How well do first-principles methods describe RbTmO2 (R-3m)?

Volume: calculated: MACE-MPA-0 (machine-learned potential) 16.97 Å³/atom; PET-OMat-S (machine-learned potential) 16.87 Å³/atom; DFT (PBE) 16.83 Å³/atom; OFR2 16.35 Å³/atom; DFT (PBEsol) 16.26 Å³/atom; DFT (r2SCAN) 16.38 Å³/atom | measured: 16.57 Å³/atom (diffraction)
Lattice constant a: calculated: DFT (PBEsol) 3.425 Å | measured: 3.44 Å (diffraction)
Lattice constant c: calculated: DFT (PBEsol) 19.2 Å | measured: 19.4 Å (α-NaFeO2 type)